Calculations on braunite Mn$_7$SiO$_{12}$ with RPBE yield a bulk modulus of 150 GPa.
With HSE06+D3, we obtain for PtHg [P4/mmm] a heat of formation of -0.18 eV per atom.
With RPBE, we obtain for ZnCa$_2$Si$_2$O$_7$ [P$\bar{4}$2$_1$m, no. 113] (remark: of the electrons alone, at long wavelengths) a refractive index n of 1.73 and a birefringence of 0.0103. Experiment gives it a refractive index of 1.6718 (hardystonite, at 589 nm, in the basal plane).
With BEEF-vdW, we obtain for Pb$_3$BiP$_3$O$_{12}$ [Cc, no. 9] an atomic volume of 15.7 A^3/atom.
With DFT (PBEsol), we obtain for CoSc$_2$ [I4/mcm, no. 140] an atomic volume of 17.9 A^3/atom. When it is measured, the volume is 19.04 Å³/atom (diffraction).
Calculations on InNaSe$_2$ [R$\bar{3}$m, no. 166] (with r2SCAN cell and atomic positions) with G0W0 and the Wannier-Mott model, for the lowest exciton, which may be dark or indirect (remark: estimated for the indirect exciton, with the direct one at 2.38 eV, and with the binding by the Wannier–Mott model) yield a calculated E$_g$ (optical) of 2.20 eV.
With r2SCANh, we obtain for monoclinic nickel diphosphide an atomic volume of 14.6 A^3/atom. Measurements on it find a volume of 14.50 Å³/atom (diffraction).
With PBE+D3, we obtain for B2 ScAl [Pm-3m] a heat of formation of -0.47 eV per atom.